Computed values

r²SCAN predicts that Ge5C3 (space group P-43m) has a lowest optical phonon at the zone centre (negative if imaginary) of 147.7 cm⁻¹. HSE gives MnFe4Pt3 (space group Pm, no. 6) (-1% (001) biaxial strain) a calculated band gap of 0.00 eV. HSE predicts that MoW6Al (space group P4/mmm, no. 123) has a calculated band gap of 0.00 eV. r²SCAN gives Mo4Ru2NiAl9 (space group P4mm, no. 99) a density of 6.362 g/cm³, a mean distance to the nearest neighbour of 2.570 Å, a lattice constant a of 4.516 Å, a lattice constant c of 11.36 Å and a mean distance from the Mo site to its 12 nearest neighbours of 2.769 Å. HSE predicts that SrGe5Te6 (space group C2/m, no. 12) (at the lattice parameters of SrSn5Te6) has a calculated band gap of 1.19 eV. GGA-PBEsol gives CdHgZn6Te8 (space group Cm, no. 8) (uniaxially strained by +1.5% along [010]) a calculated smallest direct gap of 0.584 eV. HSE06+D3(BJ) predicts that cerium bromide (space group Cmcm, no. 63) has a largest spin moment on one atom of 0.981 μB. revTPSS predicts that Lu2IrCo (space group P4/mmm) (on the lattice of Sc2IrCo) has a net magnetic moment of 0.10 μB/atom. GGA-PBEsol predicts that silver gallium sulfide (space group R-3m, no. 166) has a calculated band gap of 0.76 eV. Experiment gives AgGaS2 (I-42d) a band gap of 2.73 eV (direct). GGA-PBEsol predicts that Be2CuGaTe4 (space group I-42m) has a volume of 24.4 Å³/atom. EAM (force field) predicts that Co8Pd3 (space group C2/m) has a shear modulus (Hill average) of 55.34 GPa, a Young's modulus (Hill average) of 150.3 GPa, a Poisson's ratio (Hill average) of 0.358, a longitudinal speed of sound in a polycrystal of 5.089 km/s, a transverse speed of sound in a polycrystal of 2.393 km/s and an elastic Debye temperature of 346.9 K. GGA-PBEsol gives Ag2MgZrSeS3 (space group Pm, no. 6) (remark: doubtful) a hole mass (harmonic mean over directions) of 0.450 m_e. HSE predicts that epsilon-nickel nitride has a bulk modulus of 208 GPa. DD-RSH-CAM gives Ga2Al4P5As (space group P3m1, no. 156) a calculated band gap of 2.08 eV. DD-RSH-CAM predicts that Mg4NiO5 (space group C2/m, no. 12) (moments aligned in the same direction) has a largest spin moment on one atom of 1.813 μB. GGA-PBEsol gives NiCu4 (space group P42/m) (at 12 GPa) a volume of 10.5 Å³/atom. HSE gives Cd2Al2SiGeO8F2 (space group C2, no. 5) (uniaxial [010] strain of -2.4%, laterally clamped) a calculated band gap of 4.65 eV. PET-MAD-S 1.6 (machine-learned potential) predicts that KCaClBr2 (space group Cmcm, no. 63) has a formation energy of -2.42 eV/atom. HSE predicts that Ga4Al2N5P (space group Cm, no. 8) (4 GPa) has a calculated band gap of 1.11 eV. BEEF-vdW gives NiCo2Ir2ZnGa2 (space group P4mm, no. 99) a volume of 12.9 Å³/atom. r²SCAN gives Pd4AuCuSn4 (space group Pm, no. 6) (uniaxial [010] strain of +3.6%, laterally clamped) a density of states within about 0.2 eV of the Fermi level of 0.338 states/eV per atom, an energy relative to the unstrained cell of 11.75 meV/atom and a uniaxial stress, positive in tension of 5.240 GPa. PET-OMat-S+D3(BJ) (machine-learned potential) predicts that C8H8Br4 (space group P2_1/c, no. 14) (1 GPa) has a volume of 12.2 Å³/atom. Measurements on C8H8Br4 (P21/c) at ambient pressure find a volume of 13.40 Å³/atom (173 K, diffraction). PET-MAD-S 1.6 (machine-learned potential) predicts that LiAg2BiSe4 (space group I-4, no. 82) has a bulk modulus of 35 GPa. evGW0@PBEsol gives Ge2Bi2Te5 (space group Cm, no. 8) (+0.8% (100) biaxial strain) a calculated smallest direct gap of 0.605 eV.